With WC, we obtain for cubic BAs (F-43m) an average volume per atom of 13.6 A^3/atom. When it is measured, the volume is 13.63 Å³/atom (diffraction).
With HSE12, we obtain for monoclinic Ni6Ru8IrCu (C2/m) an average volume per atom of 12.3 A^3/atom.
With vdW-DF3-opt1, we obtain for monoclinic As2Te3 (C2/m) an average volume per atom of 27.7 A^3/atom.
Calculations on trigonal Bi2PtNi (P-3m1) with PET-OMat-S (machine-learned potential) yield an average volume per atom of 21.7 A^3/atom.
With PET-OMAD-S (machine-learned potential), we obtain for monoclinic ordered PbS0.25Se0.75 (P2_1/m) an average volume per atom of 27.8 A^3/atom.
With rigid-ion Morse (force field), we obtain for tetragonal SnZrO4 (I4_1/a) an average volume per atom of 11.3 A^3/atom.
With MACE-MPA-0 (machine-learned potential), we obtain for tetragonal AlAgSiSe4 (I-4) an average volume per atom of 25.5 A^3/atom.
With PBEsol, we obtain for tetragonal Hf3Ge2 (P4/mbm) an average volume per atom of 18.3 A^3/atom.
With HSE06, we obtain for monoclinic Hg2Ca3AsP3 (Cm) an average volume per atom of 22.8 A^3/atom.
With rev-vdW-DF2, we obtain for monoclinic WO3 (P2_1/m) an average volume per atom of 12.7 A^3/atom. In the lab, WO3 (P21/c) shows a volume of 13.22 Å³/atom (diffraction).
With r2SCAN+D3(BJ), we obtain for tetragonal Ta4Hf4Te3Se (I4mm) an average volume per atom of 22.2 A^3/atom.
With MACE-MPA-0 (machine-learned potential), we obtain for trigonal Cu2CeLiP2 (P-3m1) an average volume per atom of 15.7 A^3/atom.
With PBEsol, we obtain for tetragonal Al3Ni2 (I4/mmm) an average volume per atom of 12.5 A^3/atom.
Calculations on tetragonal Pt5Mg2P2 (P4/mmm) with LAK yield an average volume per atom of 15.8 A^3/atom.
With r2SCAN+D3(BJ), we obtain for monoclinic PtSn4S10 (C2/m) an average volume per atom of 22.2 A^3/atom.
With r²SCAN, we obtain for tetragonal Ag2Pt5Mg (I4/mmm) an average volume per atom of 15.7 A^3/atom.